Calculated properties

DFT-HSE06 gives BaP3 (space group P21/c) a calculated band gap of 2.11 eV.

MACE-MPA-0 (machine-learned potential) gives Cs2MgPb (space group Cmcm) (remark: without LO-TO splitting) a highest zone-center phonon of 246 cm⁻¹.

r2SCAN+rVV10 predicts that Ti2VNi3 (space group R-3m) has a calculated band gap of 0.00 eV.

r2SCAN0 gives rhombohedral In2O3 (strained +2.25% in shear between [0001] and [1-100]) a calculated smallest direct gap of 3.872 eV. When In2O3 (Ia-3) is measured, the optical gap is 3.75 eV (direct, undoped).

DFT-r2SCAN predicts that TiMoCo (space group Imm2) (remark: without LO-TO splitting) has a highest zone-center phonon of 288 cm⁻¹.

SCAN+rVV10 predicts that MoBa3O6 (space group C2/m, monoclinic) (strained +2.25% in shear between [100] and [010]) has a calculated band gap of 2.39 eV.

DFT-PBEsol predicts that Cd2LaSiN (space group Cmcm, orthorhombic) has a reflectance at 589 nm of 51.87 %, a refractive index at 589 nm of 3.632, an extinction coefficient at 589 nm of 2.954, a refractive index at 193 nm of 1.069 and an extinction coefficient at 193 nm of 1.764.

r2SCAN-L gives Sn2Cu2Ca (space group Cmcm, orthorhombic) a density of states within about 0.2 eV of the Fermi level of 0.351 states/eV per atom and an energy relative to the C2/m structure of 34.99 meV/atom.

DFT-r2SCAN predicts that GaFe6Ta (space group P4/mmm, tetragonal) (uniaxial strain ∥ [001]: +1.5%) has a calculated band gap of 0.00 eV.

optB88-vdW predicts that TaIr3Ga2 (space group P4/mmm) (at 5 GPa) has a density of states within about 0.2 eV of the Fermi level of 0.293 states/eV per atom.

DFT-r2SCAN gives Hg2Zn5S7 (space group I-4m2) a hole mass (harmonic mean over directions) of 0.444 m_e.

vdW-DF3-opt2 gives C32H26P2O4 (space group P-1, triclinic) a calculated band gap of 1.11 eV.

DFT-PBEsol gives Pt4Au2Ag3 (space group C2/m) a lowest optical phonon at the zone centre (negative if imaginary) of 61.05 cm⁻¹.

MGGAC gives TiCaSeO6 (space group P-31c, trigonal) an electron effective mass of 1.17 electron masses.

HSE06+D3(BJ) predicts that C3F3BrN2S3 (space group P2_1/m, monoclinic) has a formation energy of -0.36 eV per atom.

DFT-r2SCAN gives Ag2Mo5 (space group C2/m, monoclinic) a density of 10.25 g/cm³, a mean distance to the nearest neighbour of 2.612 Å, a lattice constant a of 13.66 Å, a lattice constant b of 2.623 Å, a lattice constant c of 6.971 Å and a β of the conventional cell of 115.5 °.

DFT-r2SCAN predicts that Ca2B2SiO7 (space group P-421m) (+1% uniaxial strain along [100]) (remark: doubtful) has a hole mass (harmonic mean over directions) of 4.650 m_e.

DFT-PBEsol gives Zn6TiO8 (space group Fm-3m) a hole mass (harmonic mean over directions) of 0.857 m_e.

r2SCAN+D3(BJ) predicts that Sc2S2Se (space group R3m) has a bulk modulus of 41 GPa.

DFT-r2SCAN predicts that CdAg2GeS3Te (space group Pm, monoclinic) has an electron effective mass of 0.13 electron masses.

DFT-r2SCAN predicts that Cd7BeSeTe7 (space group R3m) has a volume of 32.9 Å³ per atom.

rMS-RPBEl gives MoNb3Hf2C4 (space group P3m1, trigonal) (remark: doubtful: the average over energy may be far from the value at the Fermi level itself, and can even change the other way) a density of states within about 0.2 eV of the Fermi level of 0.709 states/eV per atom.

DFT-r2SCAN gives Al2AuPd (space group P-3m1, trigonal) (at the lattice parameters of PdAuIn2) an elastic constant C13 of 14.09 GPa, an elastic constant C33 of 154.6 GPa, an elastic constant C44 of 1.85 GPa and a Poisson's ratio (Hill average) of 0.326.

DFT-r2SCAN gives Mo3Ta4 (space group R3m, rhombohedral) a formation energy of -0.11 eV per atom.

DFT (LDA) gives CuNCO (space group P2_1/m, monoclinic) (+1.5% biaxial (001) strain at constant perpendicular cell length) a hole mass (harmonic mean over directions) of 1.835 m_e.

PBEsol+DMFT predicts that InV2N (space group P6_3/mmc, hexagonal) (at the lattice parameters of Ti2InN) has a largest lasting moment of a d shell in the paramagnet of 0.401 μB, a largest instantaneous moment of a d shell of 1.902 μB and a mass enhancement of the quasiparticles of 1.444.

TPSS predicts that NbFeIrNi (space group Pmmm) (-4.5% biaxial strain in the (001) plane) has a density of states within about 0.2 eV of the Fermi level of 0.565 states/eV per atom, a mean Fermi velocity of 4.047 10⁵ m/s, a spin polarisation near the Fermi level of -38.33 % and a largest spin moment on one atom of 1.650 μB.

PET-MAD-S 1.6 (machine-learned potential) predicts that Sr2GeF8 (space group C2/m, monoclinic) has a formation energy of -3.58 eV per atom.

DFT-PBEsol gives NiTi (space group P4/nmm, tetragonal) a volume of 13.1 Å³ per atom. In the lab, NiTi (P21/m) shows a volume of 13.73 Å³/atom (diffraction).

DFT (LDA) gives PdSr2H4 (space group I4/mmm, tetragonal) a volume of 13.7 Å³ per atom.

PBEsol+DMFT predicts that CoNi3Se4 (space group P-43m) has a calculated band gap of 0.00 eV.

DFT-r2SCAN predicts that NbHf2B4 (space group Immm, orthorhombic) has a formation energy of -0.86 eV per atom.